D022 NbPd3 in I4/mmm, -1.5% biaxial strain in the (110) plane; r²SCAN; volume per atom 15 A^3/atom; vs experimental value: unstrained NbPd3 (I4/mmm): volume = 15.01 Å³/atom (diffraction)
In<sub>5</sub>CN<sub>4</sub> in I4/m, +1.5% biaxial strain in the (110) plane; GFN1-xTB (tight binding); strain energy E<sub>s</sub> 4.917 meV atom⁻¹; direction-averaged in-plane stress σ<sub>ip</sub> (positive for tension) 3.486 GPa
carbon diselenide (CSe<sub>2</sub>) in P4<sub>2</sub>/mnm, at 2 GPa; HSE06+D3; lowest q = 0 optical phonon frequency ν<sub>opt</sub> (minus sign if imaginary) 39.49 1/cm
LaPdSi<sub>2</sub> in Cmcm, +0.75% biaxial strain in the (001) plane; r²SCAN; unit cell dimension a 4.383 Å; b-axis lattice constant 17.22 Å; lattice parameter c 4.212 Å; density ρ 6.301 g/cc; average nearest-neighbor distance ⟨d<sub>NN</sub>⟩ 2.644 Å; shortest Si–neighbor distance in the first coordination shell 2.438 Å
Ni4Cu3In3 in P2/m; HISS; DOS within ~0.2 eV of E<sub>F</sub> 0.342 states/eV per atom
RhPt5Al4 in P4/mmm; GGA-PBEsol; B<sub>0</sub> 218 GPa
Ru<sub>5</sub>CoNi<sub>2</sub> in I4/mmm; MS2; total magnetic moment per atom 0.2 Bohr magnetons per atom
Cd<sub>4</sub>GeSiO<sub>8</sub> in P2/m, on the lattice of Cd4SnSiO8; GGA-PBEsol; effective mass of electrons 0.14 m_e
Hf<sub>2</sub>Ir<sub>5</sub>Mn in Amm2; rSCAN (remark: doubtful: it includes the strain energy of another functional's geometry); E<sub>form</sub> -0.8 eV/atom
La<sub>4</sub>MoSbSe<sub>2</sub> in P2/m; SevenNet-l3i5 (machine-learned potential); E<sub>form</sub> -1.0 eV/atom
CoPd in P4/nmm; LDA (remark: doubtful); magnetocrystalline anisotropy energy (MAE, easy axis positive) -0.070 meV atom⁻¹; E<sub>MCA</sub>/V (easy axis positive) -0.915 MJ/m³
In2AlGaS4 in P1; GGA-PBEsol; volume per atom 23 A^3/atom
Rb<sub>4</sub>HfS<sub>4</sub> in I-42m; GW (G0W0 from r2SCAN); calculated energy gap 4.4 eV
Ba<sub>3</sub>SiAlSn<sub>2</sub> in Imm2; r²SCAN; Debye temperature derived from elastic moduli 217.3 K
TaVAl<sub>6</sub> in Cmmm; PET-OMAD-S (machine-learned potential); modulus of rigidity (Hill average) 90.43 GPa; Hill-averaged Young's modulus 219.0 GPa; highest phonon frequency at q = 0 for the cell used in the calculation 399.3 1/cm; energy per atom referenced to the P4/mmm atomic arrangement -0.413 meV atom⁻¹; ν<sub>VRH</sub> 0.211; polycrystalline longitudinal sound velocity 6.740 km s⁻¹
NaBaCdBi in F-43m; MACE-MPA-0 (machine-learned potential); polycrystalline longitudinal sound velocity 2.328 km s⁻¹; isotropic aggregate V<sub>S</sub> 1.154 km s⁻¹; Debye temperature derived from elastic moduli 118.3 K
ordered SrMg<sub>0.5</sub>Cd<sub>1.5</sub> in Cm; GGA-PBEsol; calculated energy gap 0.0 eV
Mn<sub>2</sub>MoS<sub>2</sub>Se<sub>4</sub> in P3m1; rVV10; E<sub>form</sub> -0.5 eV/atom
CdPb<sub>4</sub>S<sub>4</sub>Se in R3m, +2.25% uniaxial strain along [11-20], other dimensions held; HSE; calculated energy gap 1.1 eV
Au<sub>7</sub>Pd<sub>2</sub>In<sub>2</sub> in C2/m; MVS; DOS within ~0.4 eV of E<sub>F</sub> 0.350 states/eV per atom
ThPb in R-3m; r2SCAN+SOC (remark: doubtful); DOS within ~0.2 eV of E<sub>F</sub> 0.713 states/eV per atom; mean carrier speed at the Fermi energy 4.937 10⁵ m/s
TaMo<sub>7</sub> in Immm; r²SCAN; DOS within ~0.2 eV of E<sub>F</sub> 0.503 states/eV per atom
MnPdPt<sub>2</sub>Ni<sub>2</sub> in P2/m, on the lattice of MnFePt2Ni2; r²SCAN; calculated energy gap 0.0 eV
MgCdTe2 in P-4m2; SevenNet-0 (machine-learned potential); volume per atom 35 A^3/atom